| Compound | Space group | System | Functional | Remark | Result | observed |
|---|---|---|---|---|---|---|
| PtCuAl4 | P4/mmm, No. 123 | neutral Pt-on-Cu antisite (Pt_Cu), 24-atom cell | GGA-PBEsol | - | DOS within ~0.4 eV of E_F 0.360 states/eV per atom | - |
| rhombohedral germanium selenide | - | isolated sheet, 2 layers | rev-vdW-DF2 | doubtful | electron affinity χ 4.76 eV | GeSe (Pnma): electron affinity 4.27 eV (ionisation energy less the band gap) |
| CoPd(1 1 0) | Pmmm, No. 47 | 8.5 Å film | r2SCAN meta-GGA | - | vacuum work function 4.91 eV | - |
| ordered Zr0.5Ti0.5N(1 1 0) | P4/mmm, No. 123 | 8.9 Å film | GGA-PBE | - | vacuum work function 2.30 eV | - |
| Sb4SeTe5 | - | neutral Te vacancy (site 2 of 3) in a sheet, 20-atom cell | HSE06@PBE | doubtful | electron affinity χ 4.29 eV | - |
| cubic indium phosphide | F-43m, No. 216 | neutral vacant In site (Va_In), 32-atom cell | r2SCAN+D4 | doubtful: the moment doesn't fit the electron count, so bands are partly filled on this k-mesh | calculated max. energy gap near E_F 0.753 eV; calculated E_LUMO − E_HOMO 0.000 eV | undoped InP (sphalerite, F-43m): band gap 1.35 eV (at Γ) |
| Hf4C3N(11-20) | R-3m, No. 166 | 8.1 Å film | GGA-PBEsol | - | surface formation energy 3.73 J m-2 | - |
| zincblende zinc sulfide(1 1 0) | - | 3.8 Å film | GGA-PBE | - | VBM depth below vacuum 6.13 eV | ionisation energy 7.5 eV ((110) face, photoemission) |
| delta-cesium lead iodide(0 1 0) | - | 7.1 Å film | GGA-PBEsol | - | average nearest-neighbour interatomic distance 3.198 angstrom; height difference between the highest and lowest nuclei in the film 7.146 angstrom; minimum interatomic distance 2.949 angstrom | - |
| rhombohedral bismuth selenide | - | isolated sheet, 3 layers | PBE+D3 | - | electron affinity χ 5.10 eV | - |
| LiZnP | - | (110) film, about 14 Å thick | r2SCAN meta-GGA | - | VBM depth below vacuum 4.23 eV | - |
| ordered WGe0.5Si1.5(0 1 0) | Amm2, No. 38 | 4.6 Å film | PET-MAD-S 1.6 (machine-learned potential) | - | surface formation energy 2.09 J m-2 | - |
| tin monoxide | Pmn21, No. 31 | isolated sheet, 1 layer | DFT-LDA | - | calculated direct gap E_g,dir 2.833 eV | bulk SnO (P4/nmm): smallest direct gap 2.27 eV |
| Ba5SrO6 | C2/m, No. 12 | Rb at the Ba position (Rb_Ba) (site 1 of 3), 1 in 10 | HSE06 hybrid DFT | - | calculated E_LUMO − E_HOMO 0.000 eV | - |
| MgSn2GeO4 | Pm | sheet, 1 layer | rVV10 | doubtful | conduction-band effective mass 0.66 m_0 | - |
| B2 TiZn(1 1 0) | Pm-3m, No. 221 | 10.9 Å film | WC | doubtful: it includes the strain energy of another functional's geometry | surface formation energy 2.09 J m-2 | - |
| ordered Ge0.5Sn0.5O2(0 1 0) | Cmmm, No. 65 | 6.6 Å film | HSE06@PBE | - | electron affinity χ 6.07 eV | - |
| Si2CGe | R3m, No. 160 | - | PET-OMAD-S (machine-learned potential) | - | ΔE_f 0.29 eV/atom | - |
| cubic niobium-tin | - | neutral Nb-on-Sn antisite (Nb_Sn), 32-atom cell, Sn-rich | GGA-PBEsol | - | defect formation energy 0.67 eV | - |
| ordered Cd0.5Zn0.5Se | P-4m2, No. 115 | neutral Cd-on-Zn antisite (Cd_Zn), under +3% of biaxial strain in the (001) plane, 32-atom cell, from the pure elements | PET-OMat-S (machine-learned potential) | - | defect formation energy 0.13 eV | - |
| nickel monoaluminide | R-3m, No. 166 | neutral interstitial C (C_i), 32-atom cell | GGA-PBEsol | - | DOS within ~0.4 eV of E_F 0.477 states/eV per atom | - |
| TaMoN2 | P-3m1 | - | GGA-PBEsol | - | ΔE_f -0.89 eV/atom | - |
| Ga3Al2NP4 | R3m, No. 160 | - | SevenNet-0 (machine-learned potential) | - | ΔE_f -0.43 eV/atom | - |
| Cu2AgTaSe4 | P-42m, No. 111 | Sn at the Ta position (Sn_Ta), 1 in 4 | GGA-PBEsol | - | substitution energy 3.46 eV | - |
| silicon(1 1 0) | Ia-3, No. 206 | 7.1 Å film, hydrogen-capped | GGA-PBE | - | electron affinity χ 3.58 eV | - |
| GaBNP | Pmn21, No. 31 | - | r2SCAN meta-GGA | - | ΔE_f -0.51 eV/atom | - |
| Nb3CoNi7 | Cm, No. 8 | - | GGA-PBE | - | average nearest-neighbor distance around Co (CN = 12) 2.593 angstrom; average nearest-neighbor distance around Ni (CN = 12) 2.612 angstrom | - |
| Si4C | Cm, No. 8 | neutral vacant Si site (Va_Si) (site 8 of 8), 30-atom cell | GGA-PBEsol | - | DOS within ~0.4 eV of E_F 0.220 states/eV per atom | - |
| CdHgZnSe3 | P3m1 | (11-20) surface, 8.6 Å film | GGA-PBE | - | surface formation energy 0.18 J m-2 | - |
| indium(III) bromide | C2/m, No. 12 | isolated sheet, 1 layer | GGA-PBE | - | VBM depth below vacuum 7.26 eV | - |
| Ti3Fe5 | Im-3m | Co substituting for Ti, 16.7% Co | GGA-PBE | doubtful | DOS within ~0.4 eV of E_F 0.706 states/eV per atom; electron spin polarization in an energy window around E_F -11.15 %; total spin moment per cell 14.84 μB; largest on-site spin moment 2.368 μB | - |
| TiTaRu2 | Fm-3m | (110) surface, 8.8 Å film | GGA-PBEsol | doubtful | DOS within ~0.2 eV of E_F 0.718 states/eV per atom | - |